Simulation summary

## Rh3Cu2Sb in P-3m1
r²SCAN+rVV10 results
net magnetization: 0.00 μ_B/atom

## CaLaMnFeO6 in Pc
r²SCAN+U results
largest local moment: 3.92 μB
magnetization: 0.82 T
energy by which FM order is favored over the best competing order: 18 meV per magnetic atom

## PrZnGe(0001) surface in P63/mmc
DFT-r2SCAN results
surface formation energy: 1.39 J m-2

## Cd2SnGeP4 in I-4
DFT-HSE06 results
calculated bandgap: 1.40 eV

## LaZn4 in I4/mmm
r²SCAN+rVV10 results
formation energy from the elements: -0.36 eV atom⁻¹
expt.: LaZn4 (Cmcm): formation enthalpy = -162 kJ/mol (powder, 298 K, solution calorimetry in liquid tin)

## Mg8Hg16Cd7SnS32(102) surface in I-42m
DFT-r2SCAN results
surface formation energy: 0.44 J m-2

## K6Na3AlSb4(10-12) surface in P63/mmc
r²SCAN+rVV10 results
surface formation energy: 0.39 J m-2

## CdAu2GeTe2S2(101) surface in C2
RPBE results
remark: relaxed again to a c axis 13% longer than its try's
energy of hydrogen adsorption with the revised Perdew–Burke–Ernzerhof (RPBE) functional: -0.22 eV

## MnCo2Ga4 in R-3m
DFT-r2SCAN results
theoretical density: 8.05 g/cm³
energy relative to competing phases: -5 meV atom⁻¹
crystal binding energy relative to isolated atoms: 3.65 eV atom⁻¹
N(E_F): 0.35 per eV per atom

## Ni3PtSi4 in P21/m
DFT-r2SCAN results
theoretical density: 7.89 g/cm³
energy relative to competing phases: 6 meV atom⁻¹
crystal binding energy relative to isolated atoms: 5.32 eV atom⁻¹
N(E_F): 0.27 per eV per atom

## Ti2Nb2GaC3(10-12) surface in P63/mmc
DFT-r2SCAN results
workfunction: 3.38 eV

## KSn3As3 in Pnma
r²SCAN+rVV10 results
theoretical density: 5.08 g/cm³
energy relative to competing phases: -30 meV atom⁻¹
crystal binding energy relative to isolated atoms: 3.25 eV atom⁻¹